First-principles data

* KGaGeTe₄ (space group I4̄): r2SCAN ΔH_f -0.48 eV per atom
* ThNiSi3 (space group I4mm): r2SCAN ΔH_f -0.61 eV per atom
* 6R-PbI2 (space group R-3m): rev-vdW-DF2 ΔH_f -0.63 eV per atom; vs observed: PbI2 (P-3m1): formation enthalpy = -175.5 kJ/mol (standard enthalpy quoted from a thermochemical table)
* WO₃ (space group P2₁/c): r2SCAN ΔH_f -2.31 eV per atom; vs observed: WO3 (monoclinic, P21/c): formation enthalpy = -842.7 kJ/mol, or -2.184 eV/atom (298 K)
* AcIn (space group Pm3̄m), no spin: r²SCAN+rVV10 ΔH_f -0.56 eV per atom
* Ba₂MgGe₂ (space group P4/mbm): r2SCAN ΔH_f -0.48 eV per atom
* LiMgBe₃N₃ (space group R3̄m): r2SCAN ΔH_f -1.12 eV per atom
* La2Rh2InSnGe2 (space group Immm): r2SCAN ΔH_f -0.84 eV per atom